Formula & Space group & System & Theory & Result & experiment \\
\hline
LuAu2In & Fm-3m & point defect Pb(In), substituted fraction x = 1/8 & PBEsol & density of states within about 0.4 eV of the Fermi level 0.348 states/eV per atom & - \\
HfPtS4 & - & free-standing 2D crystal & r2SCAN & electron affinity 5.2 eV & - \\
Na2Li & Cmcm & - & r2SCAN & volume 32 Å³/atom & - \\
WMoS2Se2 & Pm & free-standing 2D crystal, 2 monolayers & r²SCAN+D3(BJ) & cleavage energy 0.5 J/m2 & - \\
SnGe3Si4C8 & R3m & - & PET-OMat-S (machine-learned potential) & formation energy 0.2 eV/atom & - \\
cesium hexaiodostannate(IV) & Fm-3m & - & PBE & lattice constant a 12.04 Å & a = 11.534 Å (10 K, time-of-flight neutron powder diffraction) \\
Hf3P2S3 & P-62m & - & PBE & density of states within about 0.4 eV of the Fermi level 0.173 states/eV per atom & - \\
nickel monoaluminide(10-10) surface & R-3m & thickness t = 5.5 Å & PBE & work function 4.3 eV & NiAl (CsCl structure (B2), Pm-3m): work function 4.81 eV ((110) face, photoemission low-energy cutoff) \\
wurtzite aluminium phosphide(10-10) surface & - & thickness t = 10.0 Å & PBEsol & electron affinity 4.0 eV & - \\
Ru2GeSi(001) surface & P2_1 & thickness t = 14.5 Å & PBE & surface energy 2.1 J/m2 & - \\
LiMg2Sn(010) surface & Cm & thickness t = 6.7 Å & LDA & surface energy 0.6 J/m2 & - \\
WSiC2 & R3m & - & SCAN & density of states within about 0.4 eV of the Fermi level 0.369 states/eV per atom & - \\